Computed values

Task: estimate the HSE06+D3(BJ) result for In4Se5S (Cm).
Answer: directional harmonic mean hole mass ⟨1/mh*⟩⁻¹ 0.543 m_e, maximum zone-centre phonon frequency ω_max of the modelled cell 304.9 cm⁻¹ and In2S3–In2Se3 mixing energy (Cm endmembers as reference) 3.991 meV/atom

Q: What does SCAN+rVV10 give for cubic perovskite SrFeO3 (Pm-3m)?
A: The magnetic moment per atom is 0.77 Bohr magnetons per atom.
In the lab, it shows a saturation moment per atom of 0.7 μB (in a saturating field, 4 K, pulsed-field magnetization along [111]).

Task: estimate the PET-OMat-S (machine-learned potential) result for MgCa (Pm-3m) (remark: without LO-TO splitting).
Answer: ω_max(Γ) 198 cm⁻¹

Q: What does HSE06+D3(BJ) give for Sr2H4SeS3 (Cm) (remark: doubtful)?
A: The electron effective mass is 0.57 m_e.

Q: What does GGA-PBEsol give for MnGa (Cmcm) (+2.4% shear strain between [100] and [010])?
A: The softest optical mode frequency at q = 0 (negative if unstable) is 71.04 cm⁻¹.

Task: estimate the HSE06 hybrid DFT result for PdTi2Si2 (Immm).
Answer: softest optical mode frequency at q = 0 (negative if unstable) 146.3 cm⁻¹

Q: What does PBEsol+D3(BJ) give for CuLa2Sr (P4mm) (fixed SrLa2Ag cell)?
A: The DOS within ~0.2 eV of EF is 1.117 states/eV per atom and the average Fermi velocity is 2.729 10⁵ m/s.

Task: estimate the PET-OMAD-S (machine-learned potential) result for Al2InTi3 (P4/mmm).
Answer: V/N 16.7 Å³/atom